Computed values

crystal & symmetry & system & theory & remark & calculated energy gap [eV] & measured \\
\hline
Cd$_{2}$ZnSe$_{3}$ & P3m1, no. 156 & (11$\bar{2}$0) in-plane biaxial strain of +1.5% & r²SCAN & - & 1.03 & unstrained Cd2ZnSe3 (alloy, P63mc): band gap 1.99 eV (295 K, photoluminescence) \\
zinc sulphide & P3m1, no. 156 & uniaxially strained by +0.8% along [1$\bar{1}$00] & GGA-PBEsol & - & 2.06 & unstrained ZnS (zinc blende, F-43m): band gap 3.7 eV \\
BSb & F-43m & - & HSE06@PBE & - & 1.23 & - \\
silicon dioxide & P6$_{4}$22, no. 181 & (0001) in-plane biaxial strain of -2.4% & r²SCAN+rVV10 & - & 6.15 & unstrained SiO2 (phase not stated): band gap 9.0 eV (300 K) \\
CuGaSSe & Cc & - & GGA-PBE & - & 0.34 & CuGaSSe (I-42d): band gap 2.08 eV (experimental value quoted from Samanta) \\
B1 yttrium monoselenide & - & - & vdW-DF-cx & - & 0.00 & band gap 0 eV (a metal, no gap) \\
HfZr3O8 & P-42m & - & GGA-PBE & - & 4.15 & - \\
AlB$_{7}$N$_{8}$ & P$\bar{6}$m2, no. 187 & P = 3 GPa & HSE06@PBE & - & 3.70 & - \\
ordered Ge$_{0.125}$Si$_{0.875}$ & C2/m, no. 12 & (010) in-plane biaxial strain of +1.5% & HSE06@PBE & - & 1.01 & - \\
YScIn$_{2}$N$_{4}$ & Cm, no. 8 & - & GGA-PBE & - & 1.05 & - \\
NbTi$_{3}$O$_{8}$ & C2/m, no. 12 & (100) in-plane biaxial strain of +2.4% & r²SCAN & - & 0.00 & - \\
ordered Ta$_{0.25}$Nb$_{0.75}$Se$_{2}$ & P2/m, no. 10 & uniaxially strained by -1.5% along [100] & GGA-PBE & - & 0.00 & - \\
TiTaO$_{4}$ & Cmmm, no. 65 & - & PW91+SOC & - & 0.00 & - \\
ordered Ga$_{0.5}$Al$_{0.5}$As$_{0.5}$Sb$_{0.5}$ & R3m, no. 160 & (0001) plane strained biaxially by +1.6%, remaining dimensions unchanged & HSE06@PBE & - & 0.70 & - \\
CaHfO2I2 & P4mm & at 2 GPa & HSE06@PBE & - & 2.12 & - \\
hexagonal lanthanum(III) bromide & - & - & PBE0 & - & 5.34 & band gap 5.3 eV \\
HfWO$_{5}$ & I4mm, no. 107 & - & TPSS & - & 1.62 & - \\
Li4HgGeO4 & C2/m & at 6 GPa & GGA-PBEsol & - & 0.00 & - \\
LuYO$_{3}$ & P3m1, no. 156 & uniaxially strained by +1% along [11$\bar{2}$0] & GGA-PBE & - & 4.29 & - \\
ordered Ge$_{1.5}$Si$_{1.5}$N$_{4}$ & C2, no. 5 & (001) in-plane biaxial strain of +1.6% & HSE06@PBE & - & 4.19 & - \\
ordered BeZnS$_{0.5}$Te$_{1.5}$ & Cm, no. 8 & (001) in-plane biaxial strain of +2% & HSE06@PBE & - & 2.05 & - \\
AlTa & P3m1, no. 156 & - & TPSS & - & 0.00 & AlTa (phase not stated): band gap 0 eV (metallic, no gap) \\
CdF2 & P42/mnm & on the lattice of HgF2 & PBE+D3(BJ) & doubtful & 2.52 & unstrained CdF2 (cubic fluorite, Fm-3m): band gap 8.0 eV \\
VNbO$_{4}$ & Cmmm, no. 65 & - & vdW-DF-C09 & - & 0.00 & - \\
ordered W$_{0.5}$Mo$_{0.5}$O$_{2}$ & Cm, no. 8 & P = 4 GPa & GGA-PBEsol & - & 0.79 & - \\
Zr$_{2}$Si$_{3}$C$_{3}$Sn$_{2}$ & R3m, no. 160 & - & r²SCAN & - & 0.00 & - \\
tungsten telluride & - & nanosheet, biaxial in-plane strain ε = -0.75% & PBE+SOC & - & 0.81 & - \\
InGaN2 & P3m1 & +0.75% biaxial strain in the (0001) plane & HSE06@PBE & - & 1.46 & In0.5Ga0.5N (alloy, wurtzite, P63mc): band gap 1.75 eV (film, 295 K, optical absorption) \\
Pb2ZrTiO6 & I4mm & - & LDA & - & 2.17 & - \\
ordered Mg$_{0.5}$Zn$_{0.5}$SnO$_{3}$ & R3, no. 146 & P = 2 GPa & HSE06@PBE & - & 3.83 & - \\
aluminium niobate & Pnc2, no. 30 & (100) in-plane biaxial strain of -0.75% & HSE03 & - & 4.37 & - \\
VPbS$_{2}$ & P6$_{3}$/mmc, no. 194 & (11$\bar{2}$0) in-plane biaxial strain of -1% & GGA-PBEsol & - & 0.00 & - \\